We ran DFT (PBE) on FeNiB2 [Amm2] and found that its density of states within about 0.2 eV of the Fermi energy is 0.334 states/eV per atom, its avg. Fermi velocity vF is 3.862 10⁵ m/s, its electron spin polarization in an energy window around EF is 13.21 % and its highest spin magnetic moment among all atomic sites is 1.379 μB.
We ran DFT (PBEsol) on NaSn2As2 [R-3m] (+0.75% biaxial strain in the (0001) plane) and found that its density of states within about 0.2 eV of the Fermi energy is 0.334 states/eV per atom, its total energy per atom referenced to zero strain is 0.947 meV per atom and its half-trace of the in-plane stress tensor (compression negative) is 0.756 GPa.
When YLuSi2O7 [C2] (-0.8% biaxial strain in the (001) plane) is calculated with HSE06@PBE, the calculated band gap Eg is 6.6 eV.
When Sr3CaSi8 [R32] is calculated with DFT (PBE), the enthalpy of formation is -0.4 eV per atom.
We ran r2SCAN+rVV10 on Pb2SnTiO6 [Pmm2] (+6.75% shear strain between [100] and [001]) and found that its CBM effective mass is 0.84 m_0.
Measurements on unstrained Li2MnF5 (C2/c) find a volume of 10.62 Å³/atom (diffraction). We ran DFT (PBEsol) on Li2MnF5 [C2/c] (+1% uniaxial strain along [010]) (remark: not the ground state) and found that its volume per atom is 11 A^3/atom.
When KNi2ZnF7 [Imma] is calculated with r2SCAN meta-GGA, the net magnetization is 0.0 μB per atom.
We ran r2SCAN+D3(BJ) on BaCu3O4 [Cmmm] (+3% biaxial strain in the (001) plane) and found that its density of states within about 0.2 eV of the Fermi energy is 0.399 states/eV per atom.
We ran DFT (PBE) on a sheet of SnTiSe4 (remark: doubtful) and found that its density of states within about 0.2 eV of the Fermi energy is 0.201 states/eV per atom.
We ran MACE-MPA-0 (machine-learned potential) on In2Al3As4Sb [R3m] (+1.6% uniaxial strain along [11-20], other dimensions held) and found that its total energy per atom referenced to zero strain is 2.013 meV per atom and its tension-positive uniaxial stress is 1.477 GPa.
When HfZrTi2Si4 [Pmmm] is calculated with DFT (PBE) (remark: doubtful: it includes the strain energy of another functional's geometry), the enthalpy of formation is -0.5 eV per atom.
When lithium lead triiodide [Pm-3m] is calculated with PET-OMAD-S (machine-learned potential), the bulk modulus B is 17 GPa.